| Formula | Space group | Case | Theory | Remark | Mean atomic volume [A^3/atom] | observed |
|---|---|---|---|---|---|---|
| Hf2ZrTiO8 | Imm2 | - | HSE06 | - | 12.0 | - |
| AuSr2 | I4/mmm, no. 139 | - | HSE06 | - | 36.7 | - |
| BiIn2LaTe4 | P2/m, no. 10 | - | r2SCAN+SOC | - | 35.5 | - |
| Nb2Ta3MoC3 | P3m1, no. 156 | - | LDA | - | 13.2 | - |
| Au3AgLa | Imm2, no. 44 | - | HSE06 | - | 21.9 | - |
| HfZrAg10 | I4/mmm | - | PET-OMAD-S (machine-learned potential) | - | 17.4 | - |
| VRb2Cl3F | Immm, no. 71 | ε_[001] = +1.6%, uniaxial | HSE06 | not the ground state | 26.0 | - |
| beta-ZrSi | Cmcm, no. 63 | ε_biax = +1% in the (010) plane | OFR2 | - | 17.7 | unstrained ZrSi (Cmcm): volume 17.49 Å³/atom (diffraction) |